In4NP2Sb (P3m1, trigonal), P3m1 order with 30% unlike pairs / DFT-r2SCAN / mean atomic volume: 25.1 A^3/atom
Ru2As3P (Pm, monoclinic), -1.2% biaxial strain in the (001) plane / r2SCAN0 / theoretical lowest direct band-gap energy E_dir: 2.410 eV
Y2SbTe (Fd-3m) / DFT-r2SCAN (remark: doubtful: it includes the strain energy of another functional's geometry) / enthalpy of formation: -1.51 eV per atom
InGa2BSb4 (R3m, rhombohedral), at 2 GPa / DFT-HSE06 / density of states within about 0.2 eV of the Fermi energy: 0.034 states/eV per atom
NaLiZnS2 (P3m1, trigonal) / GW (G₀W₀@HSE06) / theoretical VBM–CBM gap: 4.00 eV; vs experiment: NaLiZnS2 (alloy, P-3m1): band gap 3.41 eV (UV-Vis transmission)
LiZrCoSi (F-43m, cubic), on the lattice of LiZrIrSi / DFT-HSE06 / theoretical lowest direct band-gap energy E_dir: 2.266 eV / harmonic mean of the directional hole effective masses: 1.062 m₀ / VRH shear modulus G: 59.43 GPa / Young's modulus E in the Hill approximation: 145.6 GPa / C11: 164.2 GPa / C12: 50.47 GPa
MnCd2 (P4/mmm, tetragonal) / DFT-HSE06 (remark: not the ground state) / density of states within about 0.2 eV of the Fermi energy: 0.370 states/eV per atom / spin polarization P close to the Fermi level: -33.77 % / maximum local spin moment: 4.092 Bohr magnetons
C6FI2N3O6 (C2, monoclinic) / HSE06+D3 / theoretical lowest direct band-gap energy E_dir: 3.225 eV
InSnPS6 (R3, rhombohedral) / MACE-MPA-0 (machine-learned potential) / VRH shear modulus G: 20.88 GPa / Young's modulus E in the Hill approximation: 54.86 GPa / C11: 95.33 GPa / C12: 49.19 GPa / C13: 23.53 GPa / C33: 71.07 GPa
Co5In2Ni (R3m, rhombohedral), +1% biaxial strain in the (10-10) plane / DFT-r2SCAN / mean atomic volume: 13.7 A^3/atom
PbZnSe2 (Pmmn, orthorhombic) / rev-vdW-DF2 / VRH shear modulus G: 13.70 GPa / Young's modulus E in the Hill approximation: 35.40 GPa / Poisson's ratio νH in the Hill approximation: 0.292
WAu7 (Fm-3m, cubic) / DFT-PBEsol / Poisson's ratio νH in the Hill approximation: 0.446 / speed of sound (longitudinal, polycrystalline): 3.391 km/s / transverse elastic wave velocity in the polycrystal: 1.056 km/s / elastic Debye temperature θD: 139.7 K